{"compound": "CrPd8", "space_group": "I4/mmm", "system": "antiferromagnetic order between adjacent (101) planes", "method": "DFT-PBEsol", "net spin moment [μB/atom]": 0.00}
{"compound": "ErTi3N4", "space_group": "P63/mmc", "method": "hybrid DFT (HSE06)", "net spin moment [μB/atom]": 0.31}
{"compound": "ZrNi7", "space_group": "P-6m2", "system": "at the lattice parameters of TaNi7", "method": "SCAN+rVV10", "net spin moment [μB/atom]": 0.24}
{"compound": "In2MnZnF6", "space_group": "Fm-3m", "method": "DFT-PBEsol", "net spin moment [μB/atom]": 0.50}
{"compound": "PdPtFe6", "space_group": "P-6m2", "method": "DFT (r2SCAN)", "net spin moment [μB/atom]": 2.33}
{"compound": "MnIr3", "space_group": "I4/mmm", "system": "spins 120° spiral", "method": "DFT-PBEsol", "net spin moment [μB/atom]": 0.00}
{"compound": "Co3Ru2Cu2", "space_group": "C2/m", "method": "DFT (r2SCAN)", "net spin moment [μB/atom]": 1.06}
{"compound": "ZrCo5NiGe6", "space_group": "Cmm2", "system": "+2% biaxial strain in (010), no Poisson relaxation", "method": "DFT-PBEsol", "net spin moment [μB/atom]": 0.02}
{"compound": "ScCu2O4", "space_group": "I41/a", "system": "at the lattice parameters of GdCu2O4", "method": "HISS", "net spin moment [μB/atom]": 0.14}
{"compound": "HfFe2", "space_group": "Fd-3m", "method": "MS-B86bl", "net spin moment [μB/atom]": 1.13, "experiment": "saturation moment per atom = 1.12 μB (4.2 K, saturation magnetization)"}
{"compound": "MgTaCo2", "space_group": "Fm-3m", "system": "at the lattice parameters of MgZrCo2", "method": "LAK", "net spin moment [μB/atom]": 0.29}
{"compound": "Co2Pt4AuCu", "space_group": "P4mm", "system": "-3% biaxial strain parallel to (110)", "method": "DFT (r2SCAN)", "net spin moment [μB/atom]": 0.67}